Simulation summary

Within PET-OMat-S (machine-learned potential), hexagonal cobalt monoselenide in No. 194 is found to have a cell volume per atom of 14.7 A^3/atom. As measured, it has a volume of 15.12 Å³/atom (diffraction).